gold in Im3̄m by MACE-MPA-0 (machine-learned potential) → atomic volume 18.2 Å³/atom; vs experimental value: Au (Fm-3m): volume = 16.96 Å³/atom (diffraction)
GeSi₂N₄ in Pm, neutral antisite silicon on the germanium sublattice (site 2 of 2), 28-atom simulation cell, with respect to the elemental phases by WC (remark: doubtful: it includes the strain energy of another functional's geometry) → defect formation enthalpy ΔHf -2.44 eV